DFT results

Rh3GdB (Pm-3m) by r2SCAN+rVV10 -> volume 14.6 Å³ per atom [experiment: volume 14.64 Å³/atom (diffraction)]
RhLaAs(1 0 1) surface (I41md) by DFT (r2SCAN) -> surface energy 1.23 J/m²
InZnAgTe3 (Cm) by HSE06 with spin-orbit coupling where it matters, averaged at 300 K, over all directions -> mean hole mass in HSE06 0.34 mₑ
TaLi3O4 (P2/c) by DFT (r2SCAN) -> shear modulus 64 GPa, Young's modulus 158 GPa
Zn2CdMgSe4 (I-4) by hybrid DFT (HSE06) -> calculated least direct gap 2.37 eV, calculated band gap with spin-orbit coupling 2.24 eV, density 4.78 g/cm³, energy above competing phases 9 meV/atom
Mn4FeGa (Cm) by DFT (r2SCAN) -> bulk modulus 95 GPa
Au2PbF8 (I-4) by DFT (r2SCAN) -> bulk modulus 29 GPa
YCuTe2 (P2/m) by r2SCAN+rVV10 -> density 6.14 g/cm³, energy above competing phases 23 meV/atom, cohesive energy 4.41 eV/atom
Mg2TeS (I-42d) by r2SCAN+rVV10 -> density 3.16 g/cm³, energy above competing phases 55 meV/atom, cohesive energy 3.61 eV/atom
hexagonal FeInO3 (P63/mmc), ion: O, by: vacancy, directions: 1 by a search for hops corrected in HSE06 (with a learned potential, which alone relaxed some or all structures) (remark: here with no correction for the supercell's size) -> migration barrier for O by vacancies along the easiest path, by HSE06 1.19 eV
BeMg3Te4 (P-43m) by DFT (r2SCAN) -> net moment 0.00 μB per atom
NbTiN2 (P63/mmc) by DFT (r2SCAN) -> bulk modulus 306 GPa
Ga2SiTe(1 1 0) surface (I-42d) by band alignment in G0W0 (on r2SCAN's bands) -> ionisation energy by G0W0 at the most stable face 5.52 eV, electron affinity by G0W0 3.96 eV
CdAg2SiTe4 (I-42m) by the study of doping limits (r2SCAN, against HSE06's band edges) -> n-type doping limit below the conduction-band bottom 0.594 eV, p-type doping limit above the valence-band top 0.07 eV
Ni12Y2P7 (P-6) by DFT (r2SCAN) -> bulk modulus 185 GPa
Bi7Al16AsSe32 (I4) by HSEsol -> net moment 0.00 μB per atom